[HISS] K2CaCdBiSb in I212121: electron effective mass m* = 0.12 m0
[PET-OMat-S (machine-learned potential)] TaNb2HfC4 in P3m1: heat of formation = -0.2 eV per atom
[HSE06] Rb2KAu3Bi2 in R-3m: Debye temperature Θ_D from the average sound velocity = 88.57 K
[r2SCAN] zinc blende CuBr: mean atomic volume = 23 A^3/atom; vs experiment: volume 23.03 Å³/atom (diffraction)
[PET-OMat-S (machine-learned potential)] ordered Rb0.5K0.5Br in R-3m: mean atomic volume = 40 A^3/atom
[HSE06] YAg5Ba2Se5S in Cm: calculated bandgap = 1.9 eV
[r2SCAN] CrBa2SbO6 in Fm-3m (remark: doubtful): reciprocal of the direction-averaged inverse hole effective mass = 2.692 m0
[HSE06] FePtNi4 in P2/m: DOS near E_F (about ±0.4 eV) = 0.322 states/eV per atom, spin polarization ratio near the Fermi energy = -40.28 %, maximum spin magnetic moment on a single atom = 3.581 Bohr magnetons